Calculated properties

PBEsol run on Ba2Fe4P3Br3 (Amm2, #38), -3% uniaxial strain along [100] (remark: doubtful) finished: E(ε) − E(0) = 3.347 meV atom⁻¹
LDA run on wurtzite CuCl (P63mc) (remark: without LO-TO splitting) finished: highest optical phonon frequency at Γ = 291 cm⁻¹ [experiment: CuCl (F-43m): highest zone-centre phonon 173 cm⁻¹ (single crystal, 80 K, Raman)]
r2SCAN+rVV10 run on CdZnWO4 (Pmc2_1, #26) (remark: doubtful) finished: DOS within ~0.4 eV of E_F = 0.366 states/eV per atom
AM05 run on matlockite-type BaFCl finished: calculated electronic band gap = 5.39 eV
PBEsol run on ScGaO3 (P6_3/mmc, #194), +1% biaxial strain in the (0001) plane finished: electron effective mass m* = 0.37 m₀
GW (G0W0@PBE) run on ordered Hf0.5Zr0.5O2 (Pmmn, #59) finished: calculated minimum direct energy gap = 5.851 eV
PET-MAD-S 1.6 (machine-learned potential) run on TiNbAl6 (C2/m), -3.6% biaxial strain in the (100) plane finished: average volume per atom = 14.8 Å^3/atom
Stillinger-Weber (force field) run on Hg6S3Se2Te (Cm) finished: frequency of the lowest Γ-point optical mode (negative values denote imaginary frequencies) = 41.54 cm⁻¹
PBEsol run on C14 ScFe2 (P63/mmc), -1% biaxial strain in the (0001) plane finished: average volume per atom = 13.2 Å^3/atom [experiment: unstrained ScFe2 (Fd-3m): volume 14.53 Å³/atom (diffraction)]
PBEsol run on Ba3ZrTi2O9 (P4mm, #99) finished: heat of formation = -3.24 eV/atom
HSE06@PBE run on hexagonal lanthanum oxide finished: calculated electronic band gap = 5.79 eV [experiment: band gap 5.34 eV (optical spectra)]
HSE06 run on ScAl2BN4 (P3m1) finished: calculated electronic band gap = 3.59 eV
PBE run on WRuO4 (Cmmm, #65), -1% biaxial strain in the (010) plane finished: DOS within ~0.2 eV of E_F = 0.458 states/eV per atom, E(ε) − E(0) = 4.600 meV atom⁻¹, mean in-plane normal stress in the tension-positive convention = -6.557 GPa
HSE06@PBE run on Ga3InN4 (P-43m) finished: calculated minimum direct energy gap = 2.133 eV [experiment: Ga3InN4 (alloy, P63mc): band gap 2.55 eV (film, 105 nm, 295 K, optical transmission)]
r2SCAN run on GaZn (P4/mmm, #123) (remark: without LO-TO splitting) finished: highest optical phonon frequency at Γ = 120 cm⁻¹
r2SCAN run on β-cobalt finished: DOS within ~0.2 eV of E_F = 0.648 states/eV per atom, ⟨v_F⟩ = 5.377 10⁵ m/s, spin polarization around the Fermi energy = -61.18 %, isotropic shear modulus μ (Hill approximation) = 108.7 GPa, Young's modulus (Voigt–Reuss–Hill average) = 278.5 GPa, C11 = 287.9 GPa [experiment: Young's modulus 199.7 GPa (β (fcc), 298 K), C11 225 GPa (298 K); Co (P63/mmc): shear modulus 80 GPa (298 K)]